rutile MgF$_2$ (P4$_2$/mnm), +3% biaxial strain in the (110) plane, other dimensions held by r²SCAN -> energy relative to the unstrained cell 15.63 meV/atom, mean in-plane stress, positive in tension 7.154 GPa
Ba$_3$SiAlSn$_2$ (Imm2), on the lattice of Ba3GaAlSn2 by PET-MAD-S 1.6 (machine-learned potential) -> bulk modulus 30 GPa
Hf$_3$Pt$_2$NiAl$_3$ (P$\bar{6}$2m), +2.4% uniaxial strain along [0001], other dimensions held by HSEsol -> calculated band gap 0.0 eV
MgHfBi (P4/nmm) by HSE -> calculated band gap 0.0 eV
body-centered tetragonal In, +3% uniaxial strain along [001] by TM -> density of states within about 0.2 eV of the Fermi level 0.414 states/eV per atom, mean Fermi velocity 16.17 10⁵ m/s
CuO (P4$_2$/mmc), +2.25% biaxial strain in the (110) plane by r2SCAN-L -> volume 11 Å³/atom; vs experiment: unstrained CuO (C2/c): volume = 10.13 Å³/atom (diffraction)
Ni3Ge (P63/mmc) by MS-PBEl -> density of states within about 0.2 eV of the Fermi level 0.725 states/eV per atom
Mg$_3$Ag$_4$Al (I4/mmm) by r2SCAN+SOC (remark: doubtful: it includes the strain energy of another functional's geometry) -> formation energy -0.2 eV/atom
WTi$_3$O$_8$ (Immm), +2.4% biaxial strain in the (001) plane, other dimensions held by GGA-PBEsol (remark: doubtful: the average over energy may be far from the value at the Fermi level itself, and can even change the other way) -> density of states within about 0.4 eV of the Fermi level 0.576 states/eV per atom
TiCo$_5$Al$_4$ (P4/mmm), +3% uniaxial strain along [110], other dimensions held by r²SCAN -> net magnetic moment 0.2 μB/atom
MgLaPt$_2$Al$_2$ (P$\bar{3}$m1) by LDA (remark: doubtful: it includes the strain energy of another functional's geometry) -> formation energy -0.9 eV/atom
UPb (P4/mmm) by LDA -> density of states within about 0.2 eV of the Fermi level 2.993 states/eV per atom, mean Fermi velocity 1.606 10⁵ m/s, spin polarisation near the Fermi level 60.82 %, largest spin moment on one atom 2.126 μB
Ag$_6$NiO$_4$ (P6$_3$mc) by PBE+U -> formation energy -0.2 eV/atom
Fe$_4$IrAl$_5$ (P4/mmm), -0.8% biaxial strain in the (001) plane by GGA-PBEsol -> volume 12 Å³/atom
LaZrAs$_2$ (R$\bar{3}$m) by r²SCAN -> density 6.483 g/cm³, mean distance to the nearest neighbour 2.844 Å, lattice constant a 4.067 Å, lattice constant c 20.38 Å, mean distance from the As site to its 3 nearest neighbours 2.785 Å
LiAuH$_2$ (R$\bar{3}$m) by r²SCAN -> mean electron effective mass 0.11 m_e